Simulation summary

Within HSE06, MgZnSe2 in I-42d is found to have a computed smallest direct band-gap energy Eg,dir of 3.01 eV and a computed electronic band gap Eg with SOC included of 2.88 eV.
cubic Sr3PbO4 in Pm-3m was studied in r²SCAN, where its density equals 6.41 g cm⁻³, its formation energy with respect to competing phases equals 26 meV per atom and its atomization energy per atom equals 4.95 eV/atom.
Within r²SCAN, tetragonal MnCo5Ga2 (001) in I4/mmm is found to have a work function φ of 4.53 eV.
monoclinic TmSb15Br48 (001) in Cm was studied in r²SCAN+rVV10, where its surface energy σ equals 0.14 J/m^2.
Within r²SCAN, Zr5MoN6 in C2/m is found to have a cell volume per atom of 11.7 Å^3/atom.
Within r²SCAN+rVV10, monoclinic NaSr2AlP3 in C2/m is found to have a cell volume per atom of 23.7 Å^3/atom.
Within band alignment (HSE06, as a correction to r²SCAN+rVV10), tetragonal KMgP (001) in P4/nmm is found to have a HSE06 driving force for photocatalytic H₂ evolution at pH 7 of 4.72 eV, an E(O₂/H₂O) − EV (HSE06, pH 7) of -3.06 eV and a limiting overpotential available for splitting neutral water on the most stable crystal face at the HSE06 level of -3.06 eV.
Within r²SCAN+rVV10, rhombohedral iridium trifluoride (IrF3) in R-3c is found to have a cell volume per atom of 11.8 Å^3/atom. Experiment gives IrF3 (R-3c) a volume of 12.13 Å³/atom (diffraction).
Within r²SCAN, tetragonal Y2MgIr2 in P4/mbm is found to have a shear modulus of 30 GPa and an elastic modulus of 83 GPa.
Within r²SCAN, triclinic Cs8Mg4(TeO4)(SeO4)7·24H2O in P1 is found to have a cell volume per atom of 12.4 Å^3/atom.
The (11-24) surface of NdZnIn in P63/mmc was studied in r²SCAN, where its surface energy σ equals 1.02 J/m^2.
Within HSE06 without dispersion (on r²SCAN+D4's structures), orthorhombic Ge4Se9 in Pca21 (scheme: MBD-FI, parts: layers) is found to have an exfoliation energy (HSE06, no vdW correction) of -1.5 meV Å⁻².
Within r²SCAN+U, rhombohedral BaSr2V2O8 (10-11) in R-3m is found to have a surface energy σ of 0.75 J/m^2.
Within r²SCAN, tetragonal Sc4HfN5 in I4/mmm is found to have a bulk modulus B0 of 227 GPa.
Within r²SCAN+rVV10, orthorhombic distrontium cuprate (Sr2CuO3) in Immm is found to have an elongation of the equilibrium crystal habit of 1.05, a flatness of the equilibrium crystal habit of 1.185, a fraction of the Wulff shape covered by the predominant {hkl} family of 37 %, a surface energy weighted by Wulff facet area fractions of 1.03 J/m^2, an energy of formation of a 5 nm nanocrystal of -2.250 eV/atom and a sphericity of the equilibrium crystal shape of 0.87.
tetragonal ZrNi2Al5 in I4/mmm was studied in r²SCAN, where its resistivity × mean free path (ρλ) equals 16.7 10⁻¹⁶ Ω m², its minimum ρλ over the transport axes equals 13.3 10⁻¹⁶ Ω m², its product of bulk resistivity and mean free path along the least favourable axis equals 34.0 10⁻¹⁶ Ω m² and its charge-current spin polarization Pj (majority spin positive) equals 0.00 %.
rhombohedral Y4BSe3 (01-18) in R-3m was studied in r²SCAN, where its surface energy σ equals 0.69 J/m^2.
tetragonal Ca3Ga2O6 in I4/mmm was studied in G0W0 from r²SCAN (with r²SCAN's spin-orbit coupling added), where its computed G0W0+SOC direct band gap equals 4.82 eV and its computed minimum direct gap minus fundamental gap from G0W0 with spin-orbit coupling equals 0.87 eV.
Within r²SCAN+U+rVV10, triclinic Ca4Fe9O17 in P1 is found to have a maximum local magnetic moment of 3.95 μB, a net magnetization of 0.47 T, an absolute spin polarisation at the Fermi level of 100 % and an energy change from FM to the most stable non-FM ordering of -99 meV per magnetic atom.
cubic Sc32Sb31 in Im-3m (nonmagnetic calculation) was studied in r²SCAN, where its formation energy per atom equals -0.69 eV/atom.
Within r²SCAN+rVV10, Mg3Rh2Cu in Cmmm (remark: 50% if the elements aren't told apart) is found to have a fraction of the Wulff shape covered by the predominant {hkl} family of 32 %.
trigonal Sr3Ga3Ge2SbO14 in P321 was studied in the study of doping limits (r²SCAN, against HSE06's band edges), where its n-type doping limit below the CBM equals 0.52 eV and its p-type Fermi-level pinning energy above the valence-band maximum equals 1.76 eV.
orthorhombic Ca7CuPt24O48 in Cmmm was studied in r²SCAN, where its cell volume per atom equals 11.8 Å^3/atom.
Within HSE06+D3, ScW7S16 in P-6m2 is found to have a cell volume per atom of 17.2 Å^3/atom.
Within HSE06+D3, Ag2HgSnTe4 in I-42m is found to have a computed smallest direct band-gap energy Eg,dir of 0.38 eV, a computed electronic band gap Eg with SOC included of 0.13 eV, a density of 6.75 g cm⁻³ and a formation energy with respect to competing phases of 47 meV per atom.
Within r²SCAN, cubic LaMgAl4 in F-43m is found to have a formation energy per atom of -0.21 eV/atom.
orthorhombic Cu3VO6 in Cmc21 was studied in r²SCAN+U, where its bulk modulus B0 equals 59 GPa.
Within r²SCAN, ScTiO in P4/nmm is found to have a surface energy weighted by Wulff facet area fractions of 1.38 J/m^2, a fraction of the Wulff shape covered by the predominant {hkl} family of 46 %, a flatness of the equilibrium crystal habit of 1.17, an elongation of the equilibrium crystal habit of 1 and an energy of formation of a 5 nm nanocrystal of -1.956 eV/atom.
triclinic PdGa7Al8Sb16 in P1 was studied in GGA-PBEsol, where its net spin moment equals 0.00 Bohr magnetons per atom.
Within r²SCAN, rhombohedral ordered Bi2Te2.5S0.5 in R-3m is found to have a bulk modulus B0 of 21 GPa.
Within r²SCAN, the (221) surface of L12 TaRh3 in Pm-3m is found to have a work function φ of 4.53 eV.
Pb15AsSe16 in Im-3m (no spin) was studied in r²SCAN+rVV10, where its formation energy per atom equals -0.59 eV/atom.